quadruple perovskite CaCu3Cr4O12: theory against experiment

Lattice constant a. In the lab it is 7.237 Å. Calculations give 7.379 Å with PBE+U.